Calculations on Cu4 In1 Mn1 in F-43m (uniaxial strain ∥ [110]: +3%) with GGA-PBEsol (remark: without LO-TO splitting) yield an ω_max(Γ) of 340 cm⁻¹.
With SOGGA, we obtain for Ga3 In2 P4 Sb1 in R3m ((0001) in-plane biaxial strain of +1.6%) (remark: without LO-TO splitting) an ω_max(Γ) of 358 cm⁻¹.
Calculations on Al1 Cd1 Ga1 Na2 Se8 Zn3 in P1 with MACE-MPA-0 (machine-learned potential) (remark: without LO-TO splitting) yield an ω_max(Γ) of 347 cm⁻¹.
Calculations on Ca1 O4 W1 in I4_1/a (shear strain of +3.38% between the [110] and [001] directions) with HSE (remark: without LO-TO splitting) yield an ω_max(Γ) of 949 cm⁻¹. In experiments on unstrained Ca1 O4 W1 (I41/a), the highest zone-centre phonon is 911 cm⁻¹ (room-temperature Raman scattering).
With GGA-PBEsol, we obtain for Co2 In1 Pd1 Sb1 in P3m1 (remark: without LO-TO splitting) an ω_max(Γ) of 288 cm⁻¹.
Calculations on InAl2P3 in Imm2 (at 3 GPa) with r²SCAN (remark: without LO-TO splitting) yield an ω_max(Γ) of 465 cm⁻¹.
Calculations on Ba1 N3 Ti2 in Immm with HSE (remark: without LO-TO splitting) yield an ω_max(Γ) of 573 cm⁻¹.
With PET-OMat-S (machine-learned potential), we obtain for Ag2 Cl6 Na1 Sc1 in R3 (remark: without LO-TO splitting) an ω_max(Γ) of 269 cm⁻¹.
With HSE, we obtain for BeCd2Zn3Te6 in P3m1 (remark: without LO-TO splitting) an ω_max(Γ) of 473 cm⁻¹.
Calculations on Al1 Li1 Se2 in I-42d with r²SCAN+D4 (remark: without LO-TO splitting) yield an ω_max(Γ) of 387 cm⁻¹.
With HISS+SOC, we obtain for Ta2 Ti1 W1 in P4/mmm (remark: without LO-TO splitting) an ω_max(Γ) of 229 cm⁻¹.
Calculations on PtNi3 in R-3m (+4.5% shear strain between [1-100] and [0001]) with GGA-PBEsol (remark: without LO-TO splitting) yield an ω_max(Γ) of 298 cm⁻¹.
With GGA-PBEsol, we obtain for Co5 Nb1 in P-62m (fixed MnCo5 cell) (remark: without LO-TO splitting) an ω_max(Γ) of 347 cm⁻¹.
With GGA-PBEsol, we obtain for C3 Si1 Ti1 V1 in P3m1 (remark: without LO-TO splitting) an ω_max(Γ) of 781 cm⁻¹.
With MACE-MPA-0 (machine-learned potential), we obtain for B1 Co1 in Pnma ((001) in-plane biaxial strain of -0.8%) (remark: without LO-TO splitting) an ω_max(Γ) of 680 cm⁻¹.
Calculations on Ba1 Ca2 O6 Se1 in R-3 ((0001) in-plane biaxial strain of +1%) with r²SCAN (remark: without LO-TO splitting) yield an ω_max(Γ) of 676 cm⁻¹.